compound  symmetry  system  functional  remark  result  measured
Ti2CuB2  #65  -  PBEsol  -  volume per atom 10.6 Å3/atom  -
Mg3Zr2  #166  -  PBEsol  -  volume per atom 22.6 Å3/atom  -
TiNiGa  #189  (10-10) in-plane biaxial strain of +0.5%  PBEsol  -  volume per atom 13.5 Å3/atom  unstrained TiNiGa (P-62m): volume = 14.08 Å³/atom (diffraction)
CsK2OI  #123  -  HSE06  doubtful: the cell and its end members may not have kept one structure  energy of mixing ΔE_mix (reference states: K3OI and Cs3OI, both in space group Pm-3m) 23.06 meV atom⁻¹  -
Ti2AlC MAX phase  P63/mmc  -  BEEF-vdW  -  density of states within about 0.2 eV of the Fermi energy 0.357 states/eV per atom  -
LiGeNO  R3m  -  HSE06  -  computed VBM–CBM gap 4.12 eV  -
NiCu2Al  F-43m  -  r²SCAN  -  density ρ 7.578 g/cm^3; average nearest-neighbour interatomic distance 2.474 Å; a-axis length 5.713 Å; mean distance between the nickel site and the 8 closest atoms 2.474 Å  -
ordered Hg0.25Zn0.75Te0.25S0.75  #8  -  Stillinger-Weber (force field)  -  polycrystalline shear modulus in the Voigt-Reuss-Hill approximation 29.25 GPa; modulus of elasticity (Hill average) 77.98 GPa; highest Gamma-point phonon wavenumber of the calculated cell 430.8 cm^-1; energy of mixing ΔE_mix (reference states: HgZn3S4 and HgZn3Te4, both in space group Cm) 29.15 meV atom⁻¹; Poisson's ratio from the Hill-averaged bulk and shear moduli 0.333; polycrystalline longitudinal elastic wave velocity vl 4.606 km/s  -
ordered Sn0.125Ge0.625Si0.25  #35  -  PBEsol  -  volume per atom 23.4 Å3/atom  -
GaB4N3P2  Imm2  -  PBEsol  -  volume per atom 9.2 Å3/atom  -
Gd3ScO  #221  (001) in-plane biaxial strain of +2.4%  PBEsol  not the ground state  lowest zone-centre optic mode frequency (negative when imaginary) 95.43 cm^-1  -
MgCuZn  #74  -  mBEEF  -  density of states within about 0.2 eV of the Fermi energy 0.241 states/eV per atom  -
zinc-blende aluminium arsenide  #216  applied [001]–[110] shear of +1.2%  DSH  -  computed VBM–CBM gap 2.18 eV  unstrained AlAs (zincblende, F-43m): band gap = 2.15 eV (300 K, indirect)
B7NAs6  #146  -  r²SCAN  -  computed lowest direct bandgap 2.769 eV  -
Y4C3  #220  -  SevenNet-l3i5 (machine-learned potential)  -  polycrystalline shear modulus in the Voigt-Reuss-Hill approximation 34.92 GPa; modulus of elasticity (Hill average) 93.84 GPa; elastic constant C11 148.4 GPa; elastic constant C12 75.86 GPa; elastic constant C44 34.05 GPa; Poisson's ratio from the Hill-averaged bulk and shear moduli 0.344  -
LaAuZn2Ga  #107  -  MACE-MPA-0 (machine-learned potential)  -  B0 70 GPa  -
ilmenite cadmium metastannate  -  -  r2SCAN0  -  computed lowest direct bandgap 3.941 eV  band gap = 3.07 eV (ilmenite)
InAl3P4  P3m1  -  TASK  -  computed VBM–CBM gap 2.40 eV  -
Mo4N3  #166  -  r2SCAN+SOC  -  density of states within about 0.2 eV of the Fermi energy 0.577 states/eV per atom  -
InGeGaTe3  Fmm2  -  LDA  -  computed VBM–CBM gap 0.00 eV  -
Co2Al2Si  P-3m1  -1% uniaxial strain along [0001]  r²SCAN  -  volume per atom 12.6 Å3/atom  -
rock-salt NaBr  Fm-3m  +2% uniaxial strain along [110]  LDA  -  harmonic mean of the directional hole effective masses 0.939 m_e; energy difference ΔE with respect to the unstrained lattice 1.005 meV atom⁻¹; uniaxial normal stress (compression negative) 0.638 GPa  -
Sc2AlN3  #164  (0001) in-plane biaxial strain of -0.5%  SCAN  -  energy difference ΔE with respect to the unstrained lattice 1.034 meV atom⁻¹; direction-averaged in-plane stress σip (positive for tension) -2.902 GPa  -
ordered Ta0.8Nb0.2  #166  -  MACE-MPA-0 (machine-learned potential)  -  B0 191 GPa  -
LiInSSe  #24  -  PBEsol  -  volume per atom 24.0 Å3/atom  -
Sb2S2Te  #160  -  r2SCAN+rVV10  -  volume per atom 26.9 Å3/atom  -
HgPbSn2Te4  #10  -  PET-OMAD-S (machine-learned potential)  -  polycrystalline shear modulus in the Voigt-Reuss-Hill approximation 15.46 GPa; modulus of elasticity (Hill average) 41.50 GPa; Poisson's ratio from the Hill-averaged bulk and shear moduli 0.342; polycrystalline longitudinal elastic wave velocity vl 2.865 km/s; aggregate shear-wave velocity VS 1.404 km/s; elastic-constant Debye temperature TD 150.1 K  -
Zr8LiPdAg2  I4/mmm  -  PET-OMat-S (machine-learned potential)  -  aggregate shear-wave velocity VS 2.244 km/s; elastic-constant Debye temperature TD 271.7 K  -
TaRu3Si2  #123  -  HSE06  -  volume per atom 13.3 Å3/atom  -
ZrNbSe4  #10  -  r2SCAN+D3(BJ)  -  lowest zone-centre optic mode frequency (negative when imaginary) 88.99 cm^-1  -
InGaAlP2As  Cm  -  vdW-DF3-opt1  doubtful: it includes the strain energy of another functional's geometry  energy of mixing ΔE_mix (reference states: Ga2AlP2As and In2AlP2As, both in space group Cm) 8.128 meV atom⁻¹  -
IrPdCuGa  #216  -  PBEsol  -  density of states within about 0.2 eV of the Fermi energy 0.360 states/eV per atom; average vF 5.519 10⁵ m/s; polycrystalline shear modulus in the Voigt-Reuss-Hill approximation 71.69 GPa; modulus of elasticity (Hill average) 194.0 GPa; elastic constant C11 267.8 GPa; elastic constant C12 196.1 GPa  -